We ran GFN1-xTB (tight binding) on SnSi3 in R3m (+1.5% uniaxial strain along [11-20], other dimensions held) (remark: without LO-TO splitting) and found that its maximum zone-center phonon frequency (no LO-TO splitting) is 450 cm⁻¹.
When β-AlNi (+0.8% biaxial strain in the (111) plane) is calculated with PBE (remark: without LO-TO splitting), the maximum zone-center phonon frequency (no LO-TO splitting) is 300 cm⁻¹.
We ran AM05 on MgKAs in P4/nmm, No. 129 (remark: without LO-TO splitting) and found that its maximum zone-center phonon frequency (no LO-TO splitting) is 299 cm⁻¹.
We ran rigid-ion Morse (force field) on ordered Mg0.5Zn0.5O in R-3m, No. 166 (+0.8% biaxial strain in the (0001) plane) (remark: without LO-TO splitting) and found that its maximum zone-center phonon frequency (no LO-TO splitting) is 698 cm⁻¹.
When ordered Sc0.5In0.5N in P3m1, No. 156 (-3% biaxial strain in the (0001) plane) is calculated with revPBE+D3(BJ)-ATM (remark: without LO-TO splitting), the maximum zone-center phonon frequency (no LO-TO splitting) is 595 cm⁻¹.
When CdBe3S3Se in P3m1 is calculated with PET-MAD-S 1.6+D3(BJ) (machine-learned potential) (remark: without LO-TO splitting), the maximum zone-center phonon frequency (no LO-TO splitting) is 655 cm⁻¹.
We ran SevenNet-0 (machine-learned potential) on marcasite-type RuAs2 (+1% uniaxial strain along [010]) (remark: without LO-TO splitting) and found that its maximum zone-center phonon frequency (no LO-TO splitting) is 226 cm⁻¹.
When TaRbCs2Se8 in I-42m, No. 121 is calculated with MACE-MPA-0 (machine-learned potential) (remark: doubtful: it relaxed to a cell whose proportions differ from the given one's by over 8%; without LO-TO splitting), the maximum zone-center phonon frequency (no LO-TO splitting) is 276 cm⁻¹.
When ordered Sn0.125Si0.875 in Amm2, No. 38 (-1% biaxial strain in the (001) plane) is calculated with GFN1-xTB (tight binding) (remark: without LO-TO splitting), the maximum zone-center phonon frequency (no LO-TO splitting) is 469 cm⁻¹.
We ran MACE-MPA-0 (machine-learned potential) on ZrCrN2 in P-3m1 (remark: not the ground state; without LO-TO splitting) and found that its maximum zone-center phonon frequency (no LO-TO splitting) is 477 cm⁻¹.
When Zr2CN in P4/mmm, No. 123 (on the lattice of Nb2CN) is calculated with PBEsol (remark: without LO-TO splitting), the maximum zone-center phonon frequency (no LO-TO splitting) is 637 cm⁻¹.
When BaSrTi2O6 in Fm-3m (+3% uniaxial strain along [111]) is calculated with PBEsol (remark: without LO-TO splitting), the maximum zone-center phonon frequency (no LO-TO splitting) is 767 cm⁻¹.
When rock-salt ScP in Fm-3m, No. 225 is calculated with PBEsol (remark: without LO-TO splitting), the maximum zone-center phonon frequency (no LO-TO splitting) is 322 cm⁻¹.
We ran SevenNet-l3i5 (machine-learned potential) on ordered In0.5Ga0.5N in P-4m2, No. 115 (+4.5% uniaxial strain along [001]) (remark: without LO-TO splitting) and found that its maximum zone-center phonon frequency (no LO-TO splitting) is 591 cm⁻¹.
When AuHf2 in I4/mmm, No. 139 (on the lattice of Hf2Cu) is calculated with r2SCAN (remark: without LO-TO splitting), the maximum zone-center phonon frequency (no LO-TO splitting) is 193 cm⁻¹.
When Ni3NCl3 in Pm-3m, No. 221 is calculated with PET-OMat-S (machine-learned potential) (remark: without LO-TO splitting), the maximum zone-center phonon frequency (no LO-TO splitting) is 316 cm⁻¹.
When MoSSe in P63mc, No. 186 (+0.75% biaxial strain in the (0001) plane) is calculated with PBE+D3(BJ) (remark: without LO-TO splitting), the maximum zone-center phonon frequency (no LO-TO splitting) is 434 cm⁻¹. Measurements on MoSSe (Janus 2H-type monolayer, P3m1) find a highest zone-centre phonon of 444 cm⁻¹ (monolayer, 10 K, Raman).
When B19 PdTi in Pmma, No. 51 (+1.5% uniaxial strain along [010]) is calculated with r2SCAN (remark: without LO-TO splitting), the maximum zone-center phonon frequency (no LO-TO splitting) is 241 cm⁻¹.
When a sheet of CdCl2 (+3% uniaxial strain in its plane, at right angles to a shortest lattice vector) is calculated with SevenNet-0+D3(BJ) (machine-learned potential) (remark: without LO-TO splitting), the maximum zone-center phonon frequency (no LO-TO splitting) is 199 cm⁻¹.
We ran PET-OMat-S (machine-learned potential) on Mo3ZrN4 in Cmmm, No. 65 (remark: without LO-TO splitting) and found that its maximum zone-center phonon frequency (no LO-TO splitting) is 559 cm⁻¹.
We ran MACE-MPA-0 (machine-learned potential) on Ca2SbTaO6 in P4/mmm, No. 123 (remark: without LO-TO splitting) and found that its maximum zone-center phonon frequency (no LO-TO splitting) is 680 cm⁻¹.
When Ga2NbTi in Pmmm, No. 47 (-1.5% biaxial strain in the (001) plane) is calculated with LDA (remark: without LO-TO splitting), the maximum zone-center phonon frequency (no LO-TO splitting) is 285 cm⁻¹.
We ran PBE on In3P2As in Imm2 (remark: without LO-TO splitting) and found that its maximum zone-center phonon frequency (no LO-TO splitting) is 308 cm⁻¹.
When matlockite (PbFCl) in P4/nmm is calculated with AM05 (remark: without LO-TO splitting), the maximum zone-center phonon frequency (no LO-TO splitting) is 284 cm⁻¹.
We ran PET-OMAD-S (machine-learned potential) on W3V in Cmmm, No. 65 (+0.8% biaxial strain in the (010) plane) (remark: without LO-TO splitting) and found that its maximum zone-center phonon frequency (no LO-TO splitting) is 266 cm⁻¹.
We ran PET-OMat-S (machine-learned potential) on Pb3SnTe4 in R3m, No. 160 (remark: without LO-TO splitting) and found that its maximum zone-center phonon frequency (no LO-TO splitting) is 80 cm⁻¹. When Sn0.25Pb0.75Te (alloy, Fm-3m) is measured, the highest zone-centre phonon is 35.7 cm⁻¹ (film, 300 K, infrared reflectivity).
We ran PBEsol on a 2D sheet of GaSe (remark: without LO-TO splitting) and found that its maximum zone-center phonon frequency (no LO-TO splitting) is 312 cm⁻¹.
We ran MACE-MPA-0 (machine-learned potential) on AlB2-type WB2 in P6/mmm, No. 191 (remark: without LO-TO splitting) and found that its maximum zone-center phonon frequency (no LO-TO splitting) is 822 cm⁻¹.
When ordered Hg0.5Zn0.5S0.5Te0.5 in Pmm2, No. 25 is calculated with PET-OMat-S+D3(BJ) (machine-learned potential) (remark: without LO-TO splitting), the maximum zone-center phonon frequency (no LO-TO splitting) is 245 cm⁻¹.
When FeCoPd2 in F-43m is calculated with PET-OMat-S (machine-learned potential) (remark: without LO-TO splitting), the maximum zone-center phonon frequency (no LO-TO splitting) is 206 cm⁻¹.
We ran revPBE+D3(BJ) on 1T-SnSe2 in P-3m1, No. 164 (+2.4% biaxial strain in the (0001) plane, other dimensions held) (remark: without LO-TO splitting) and found that its maximum zone-center phonon frequency (no LO-TO splitting) is 234 cm⁻¹.
We ran PBE on ordered Sc0.25Al0.75N in Pm-3m, No. 221 (remark: without LO-TO splitting) and found that its maximum zone-center phonon frequency (no LO-TO splitting) is 687 cm⁻¹.